orthorhombic BaAg₃Se₃ [Cmcm, orthorhombic]; r2SCAN+rVV10; formation energy: -0.67 eV/atom
NaInSeS [R3m]; DD-r2SCANH with spin-orbit coupling; excess of the least direct gap over the band gap by DD-r2SCANH: 0.30 eV
orthorhombic BeGeP₂(1 0 3) surface [Pmma, orthorhombic]; r²SCAN; work function: 5.07 eV
tetragonal Sc₄Ru₂ZnAl(2 0 1) surface [P4/mmm, tetragonal]; r²SCAN; surface energy: 1.65 J/m2
monoclinic Ba₂Pt₅Au [P2/m, monoclinic]; r²SCAN; density: 11.98 g/cm³; energy above competing phases: 45 meV/atom; cohesive energy: 5.14 eV/atom; states at Fermi level: 0.41 per eV per atom
rhombohedral TlBa₂NbO₆(101̄4) surface [R3̄, rhombohedral]; r²SCAN; surface energy: 1.02 J/m2
chalcopyrite AgAlS₂ [I4̄2d, tetragonal]; r2SCAN+rVV10; volume: 21.0 Å³/atom; vs lab value: volume = 20.80 Å³/atom (diffraction)
triclinic (BF₃)(PF₃) [P1, triclinic], (1 0 0) face; r2SCAN+rVV10; surface energy: 0.10 J/m2
tetragonal Pd₄Cu₃H₃ [I4mm, tetragonal]; r2SCAN+rVV10; bulk modulus: 180 GPa
cubic CsK₂Sb; an optimally tuned hybrid (PBE-based, with a spin-orbit correction); computed excess of the least direct gap over the band gap, by the optimally tuned hybrid: 0.00 eV
hexagonal BaY₄Ga₂Te₄ [P6₃/mmc, hexagonal]; r²SCAN; redness a* less yellowness b*: -2.0
trigonal SrGe₃Si₄ [P3̄m1, trigonal]; r²SCAN; bulk modulus: 73 GPa
hexagonal InWN₂ [P6̄m2, hexagonal]; r²SCAN; density: 10.37 g/cm³; energy above competing phases: 70 meV/atom; cohesive energy: 5.29 eV/atom; states at Fermi level: 0.27 per eV per atom
trigonal HgWAsPSe₂ [P3m1, trigonal]; r2SCAN+rVV10; bulk modulus: 39 GPa
C-type Lu₂O₃; r²SCAN; formation energy: -3.86 eV/atom; vs lab value: formation enthalpy = -1878.2 kJ/mol (298.15 K)
orthorhombic HfSn₂S₄(1 1 0) surface [Pbam, orthorhombic]; r2SCAN+rVV10; ionization energy: 5.40 eV